Calculated properties

According to r2SCAN meta-GGA, In₅Sn₃ (No. 123) has an E_f of 0.09 eV/atom.

According to BEEF-vdW, a chlorine-for-oxygen substitution in Sr₂CoO₂Br₂ (No. 139) (1 of 10 replaced) has a mean density of states in a window of roughly ±0.4 eV centred on E_F of 0.316 states/eV per atom, a spin polarisation near the Fermi level of -73.05 %, a net μ_spin per cell of 11.41 Bohr magnetons and a highest spin magnetic moment among all atomic sites of 2.089 Bohr magnetons.

According to optB86b-vdW, an arsenic-for-selenium substitution in BaAg₂SiSe₂Te₂ (No. 5) (1 of 8 replaced) (remark: doubtful: it includes the strain energy of another functional's geometry) has a substitutional energy of 1.31 eV.

At the r2SCAN meta-GGA level, the (010) surface plane of NbPdSi (No. 62) (9.4 Å slab) shows a mean density of states in a window of roughly ±0.2 eV centred on E_F of 0.706 states/eV per atom.

At the DFT (PBEsol) level, the (100) surface plane of NiCu₂Al (No. 119) (3.6 Å slab) shows a workfunction of 4.53 eV.

According to HSE06 hybrid DFT, MnAs₂F₁₂ (No. 2) has a theoretical bandgap energy of 5.13 eV.

At the SevenNet-0 (machine-learned potential) level, the (110) surface plane of HfRhNiSn (No. 216) (6.7 Å slab) shows an E_surf of 0.95 J m-2.

At the r2SCAN meta-GGA level, a magnesium-for-indium substitution (site 1 of 2) in Ca₂In₃ (No. 43) (1 of 18 replaced) shows a substitutional energy of 0.70 eV.

According to HISS, a 2D form of In₃Ga₃SSe₅ (No. 8) (2L) has a theoretical bandgap energy of 2.45 eV.

According to SevenNet-0 (machine-learned potential), a neutral C vacancy (site 1 of 2) in Ti5Ru2C3 (R-3m) (40-atom cell, from the pure elements) has an E_f of 1.82 eV.

According to rVV10, a 2D form of InPbClI₂ (No. 63) (2L) has an electron affinity (EA) of 3.44 eV.

At the DFT (PBEsol) level, AlGa₃PAs₂Sb (No. 1) shows an E_f of -0.28 eV/atom.

At the GW (G0W0 from PBE) level, chalcopyrite MgSiP₂ shows a theoretical maximum gap around the Fermi energy of 1.798 eV and a theoretical energy gap between occupied and unoccupied states of 1.798 eV. Experiment gives it a band gap of 2.34 eV (chalcopyrite, UV-vis-NIR transmittance).

According to r2SCAN meta-GGA, Zr4MoW3Si4 (C2/m) has a V/N of 17.3 Å^3/atom.

According to SevenNet-l3i5 (machine-learned potential), a tellurium-for-sulfur substitution (site 2 of 2) in HfZr₃S₆ (No. 12) (1 of 18 replaced) has a substitutional energy of 1.43 eV.

At the r²SCAN+rVV10 level, neutral interstitial iodine in CaTlTeI (No. 160) (28-atom cell, μ_i = μ_i(pure element)) shows an E_f of 0.75 eV.

According to r²SCAN+SOC, a tungsten-for-titanium substitution in Ti₄N₅ (No. 87) (1 of 16 replaced) (remark: doubtful: it includes the strain energy of another functional's geometry) has a substitutional energy of 2.66 eV.

At the HSE06 hybrid DFT level, Mg3LaY2Ag3 (Amm2) (remark: doubtful: it includes the strain energy of another functional's geometry) shows an E_mix (ref. MgLaAg and MgYAg, both P6̄2m) of 4.759 meV/atom.

According to HSE06 hybrid DFT, Rh substituting for Al in Ca4Al6O13 (I-43m) (1 in 12) has a theoretical energy gap between occupied and unoccupied states of 2.532 eV, a net μ_spin per cell of 2 Bohr magnetons and a highest spin magnetic moment among all atomic sites of 1.206 Bohr magnetons.

At the PBEsol+DMFT level, an indium-for-nickel substitution in tetrataenite (NiFe) (1 of 16 replaced) shows a largest long-lived d-shell local moment in the paramagnetic state of 2.224 Bohr magnetons and a largest instantaneous d-shell magnetic moment of 2.569 Bohr magnetons.

According to DFT (PBEsol), a zinc-for-gold substitution (site 1 of 3) in Y₄Au₃Al (No. 25) (1 of 12 replaced) has a mean density of states in a window of roughly ±0.4 eV centred on E_F of 0.859 states/eV per atom.

At the SevenNet-0 (machine-learned potential) level, NbPtCu₃Ni (No. 160) shows a V/N of 13.0 Å^3/atom.

At the PET-OMat-S (machine-learned potential) level, Hf₂FePtSb₂ (No. 122) shows a Hill shear modulus of 69.77 GPa, a VRH Young's modulus of 179.1 GPa, a c11 of 231.8 GPa, a c12 of 95.18 GPa, a c13 of 87.03 GPa and a c33 of 240.4 GPa.

According to DFT (PBEsol), the (110) surface plane of TiRu₂Si (No. 225) (18.9 Å slab) has a mean density of states in a window of roughly ±0.2 eV centred on E_F of 0.251 states/eV per atom.

At the HSE06 hybrid DFT level, Zr₃In₂Al (No. 123) shows a V/N of 20.9 Å^3/atom.

At the DFT (PBEsol) level, the (010) surface plane of AgCdInS₃ (No. 8) (8.1 Å slab) shows an electron affinity (EA) of 4.49 eV.

According to r2SCAN meta-GGA, a neutral Cu-on-Ni antisite in Ni3Cu3S8 (R-3m) (28-atom cell) has a mean outward displacement of first-shell atoms from the defect site of 0.069 Å and a maximum host-atom displacement of 0.108 Å.

At the r²SCAN+SOC level, MgNiAu6 (P4/mmm) shows a mean density of states in a window of roughly ±0.4 eV centred on E_F of 0.463 states/eV per atom.

At the r²SCAN+SOC level, the (110) surface plane of Zr₃Au (No. 123) (9.0 Å slab) shows a workfunction of 3.85 eV.

According to DFT (PBEsol), the (001) surface plane of GaAl₂PAs₂ (No. 71) (5.7 Å slab) has a workfunction of 4.77 eV.

At the DFT (PBEsol) level, neutral interstitial aluminum in Ir₂CoAl₄ (No. 166) (28 atoms/cell) shows a mean density of states in a window of roughly ±0.4 eV centred on E_F of 0.441 states/eV per atom.

According to PET-OMat-S (machine-learned potential), Pd₈Si₂P (No. 12) has a Hill shear modulus of 34.51 GPa, a VRH Young's modulus of 96.61 GPa, a ν (Hill average) of 0.400, a polycrystalline longitudinal elastic wave velocity v_l of 4.628 km s⁻¹, a transverse sound velocity v_t of the polycrystalline aggregate of 1.891 km s⁻¹ and a θ_D^el of 260.2 K.